Calculated properties

Q: What does r2SCAN+rVV10 give for an arsenic-on-indium substitution in AgInSe<sub>2</sub> [R-3m, rhombohedral] (substituted fraction x = 1/7)?
A: The calculated widest gap near the Fermi level is 0.353 eV and the calculated gap between filled and empty levels is 0.353 eV.
When undoped AgInSe2 (chalcopyrite, I-42d) is measured, the band gap is 1.24 eV.

Task: estimate the HSE06 result for a neutral oxygen-site vacancy (3-fold site) in Na<sub>2</sub>ScCrO<sub>4</sub> [P2/m, monoclinic] (32-atom supercell, referenced to the pure elements).
Answer: formation energy 5.87 eV

Task: estimate the r2SCAN result for a sodium-on-calcium substitution in SrCaPd<sub>4</sub>Sn<sub>2</sub> [P-6m2, hexagonal] (substituted fraction x = 1/4).
Answer: lattice constant a 4.585 Å, lattice constant c 9.754 Å, mean distance from the doped site to its 14 nearest neighbours 3.253 Å and change in volume per atom -0.633 %

Task: estimate the r2SCAN result for a neutral Ni-on-Zr antisite in HfZrNi4 [F-43m] (24-atom cell).
Answer: mean outward shift of the defect site's first shell of neighbours -0.055 Å and largest shift of a host atom 0.349 Å

Q: What does SG4 give for ZrCuGe2 [P4/nmm]?
A: The density of states within about 0.4 eV of the Fermi level is 0.382 states/eV per atom.

Q: What does HSE06 give for a (11-20) slab of CaSnO<sub>3</sub> [R-3, rhombohedral] (8.3 Å thick)?
A: The calculated band gap is 3.78 eV.
In the lab, bulk CaSnO3 (R-3) shows a band gap of 4.4 eV (powder, optical absorption).

Q: What does HSE06 give for a neutral Pd-on-Zr antisite in MgZrPtPd [F-43m] (32-atom cell)?
A: The density of states within about 0.4 eV of the Fermi level is 0.466 states/eV per atom.

Q: What does r2SCAN-L give for a sheet of WMoSe2Te2 [Cm] (1 layer)?
A: The ionization potential is 4.97 eV.

Task: estimate the PBEsol result for a (110) slab of SiN<sub>2</sub> [Pa-3, cubic] (6.3 Å thick).
Answer: electron affinity 5.11 eV

Q: What does PBEsol give for a copper-on-ruthenium substitution in Ru<sub>2</sub>AlSi [P4/mmm, tetragonal] (substituted fraction x = 1/16) (remark: doubtful)?
A: The substitution energy is 0.94 eV.

Q: What does r2SCAN give for AgGe<sub>2</sub>As<sub>3</sub> [Cc, monoclinic]?
A: The volume is 23.9 Å³ per atom.

Task: estimate the TM result for neutral interstitial iodine in CsCaI<sub>3</sub> [R-3c, rhombohedral] (30 atoms per supercell).
Answer: net spin moment of the cell 1 μB

Q: What does PBEsol give for the (11-20) surface of Nb4InC2P [P-6m2] (4.8 Å film)?
A: The surface energy is 2.54 J/m².

Task: estimate the r2SCAN result for Y<sub>2</sub>Pt<sub>4</sub>Ge<sub>3</sub>Si [P-4m2, tetragonal].
Answer: lattice constant a 4.257 Å and lattice constant c 9.990 Å

Task: estimate the r2SCAN result for CuHgSeBr [Pmma].
Answer: calculated widest gap near the Fermi level 0.840 eV and calculated gap between filled and empty levels 0.840 eV

Q: What does optB88-vdW give for ZrPtGe [Pnma, orthorhombic] (remark: doubtful: it includes the strain energy of another functional's geometry)?
A: The formation energy is -0.96 eV per atom.